First-principles data

crystal & symmetry & system & expt. & theory & remark & result \\
\hline
CBrN & I4mm & - & CBrN (Pmmn): highest zone-centre phonon 2190 cm⁻¹ (polycrystal, 78 K, Raman) & LDA & without LO-TO splitting & highest phonon wavenumber at q = 0 (without LO–TO splitting) 2206 1/cm \\
Ru8Si & I4/mmm & - & - & MN15-L & - & N(E) within ~0.2 eV of E_F 0.882 states/eV per atom \\
Ag2Zn5Al & I4/mmm & input structure in space group I4/mmm & - & SevenNet-0 (machine-learned potential) & - & formation energy per atom -0.06 eV per atom \\
MnNi2Ga3 & P4/mmm & - & - & PBEsol & not the ground state & bulk modulus K 167 GPa \\
RhIn2 & Fm-3m & - & - & r²SCAN+D3(BJ)-ATM & - & formation energy per atom -0.40 eV per atom \\
tetragonal CHN & I4mm & at 2 GPa & - & HSE06+D3 & doubtful & hole effective mass (harmonic mean over directions) 2.226 m₀ \\
beta-cobalt & - & parallel spin alignment & Co (fcc, Fm-3m): saturation moment per atom 1.7 μB (approximate value) & LDA & - & total magnetic moment per atom 1.60 μB/atom \\
AuCu3-type PuAl3 & - & +1.5% isotropic strain within the (001) plane & - & MACE-MPA-0 (machine-learned potential) & - & E_strained − E_unstrained 4.180 meV atom⁻¹; ⟨σ_∥⟩ (tension positive) 2.219 GPa \\
MnCo2Ni9 & I4/mmm & I4/mmm configuration, 67% heteroatomic pairs & - & PBEsol & - & V/N 10.6 Å^3/atom \\
LaYSbP & R3m & - & - & PET-OMAD-S (machine-learned potential) & - & bulk modulus K 67 GPa \\
ordered Pb2Bi2Se2.5Te2.5 & Pm & - & - & rev-vdW-DF2 & - & V/N 31.8 Å^3/atom \\
TlCuSe & P63/mmc & - & - & WC & - & V/N 23.3 Å^3/atom \\